revPBE gives FeGe(OH)₆ (space group P1) a calculated band gap of 0.30 eV.

PBE0 gives Ba₂TbNbO₆ (space group I4/m) (remark: 4f levels left out) a calculated band gap of 5.41 eV.

PBE+D3 predicts that Tl4Nb2S11 (space group P-1) (remark: D3 may have made this false) has a calculated band gap of 1.14 eV.

HSE06+D3 gives Cr₂₃C₆ (space group Fm3̄m) a calculated band gap of 0.00 eV. In experiments on it, the band gap is 0 eV (metallic, no gap).

DD-RSH-CAM with spin-orbit coupling gives Cs₂Sb (space group Pnma) (geometry optimized at the r²SCAN+rVV10 level) a calculated band gap of 1.13 eV.

PBE0 predicts that Sr(NO₃)₂ (strontium dinitrate) (space group Pa3̄) has a calculated band gap of 6.77 eV.

HSE06 predicts that Cu2CdSiS4 (space group Pmn21) (on the r2SCAN structure) has a calculated band gap of 2.34 eV. Experimentally, Cu2CdSiS4 (Pmn21) has a band gap of 2.45 eV (orthorhombic).

PBE0 predicts that CdP₄ (cadmium tetraphosphide) (space group P2₁/c) (at the r2SCAN geometry) has a calculated band gap of 1.67 eV. When it is measured, the band gap is 0.91 eV.

DD-RSH-CAM with spin-orbit coupling predicts that cubic strontium difluoride (at the r2SCAN geometry) has a calculated band gap of 13.03 eV.

LAK gives tetragonal bismuth(III) oxyiodide (space group P4/nmm) (geometry optimized at the r²SCAN+rVV10 level) a calculated band gap of 2.11 eV. As measured, it has a band gap of 1.86 eV.

G₀W₀@r²SCAN predicts that LiBaB₉O₁₅ (space group R3̄c) (at the r2SCAN geometry) has a calculated band gap of 9.02 eV.

HSE06 predicts that Cs₂Ag₂TiS₄ (space group P4₂/mcm) has a calculated band gap of 2.47 eV. In the lab, it shows an optical gap of 2.44 eV (at an unstated temperature, from optical measurements).